Simulation summary

| crystal | symmetry | case | functional | remark | result | experiment |
|---|---|---|---|---|---|---|
| titania | P3₁21, no. 152 | +0.5% uniaxial strain along [0001] | GFN1-xTB (tight binding) | - | volume per atom 17.0 Å³/atom | unstrained TiO2 (P42/mnm): volume = 10.39 Å³/atom (300 K, diffraction) |
| 2H-Si₀.₅Ge₀.₅ | - | -1.2% uniaxial strain along [11-20] | GFN1-xTB (tight binding) | - | volume per atom 23.0 Å³/atom | - |
| cubic BAs | F-43m | +2.25% shear strain between [001] and [110] | GW (G0W0@PBE) | - | calculated bandgap 1.66 eV | unstrained BAs (F-43m): band gap = 1.8 eV (approximate value) |
| ScSbS₃ | - | freestanding sheet | HSE06 | doubtful | VBM depth below vacuum 5.74 eV | - |
| Ni₂PAsSe₆ | Cm, no. 8 | - | LDA | - | volume per atom 19.8 Å³/atom | - |
| Ge3SiO8 | P2/m | - | PBEsol | - | electron effective mass m* 0.28 m0 | - |
| Mg2CdZn3O6 | P3m1 | +2% biaxial strain in the (11-20) plane | PBE+D3 | - | electron effective mass m* 0.21 m0 | - |
| ScPb₂NbO₆ | Amm2, no. 38 | -1.5% biaxial strain in the (001) plane | PBEsol | - | harmonic mean of the directional hole effective masses 0.549 m0; energy relative to the unstrained structure 5.208 meV/atom; average in-plane stress (σxx + σyy)/2 (tensile > 0) -4.017 GPa | - |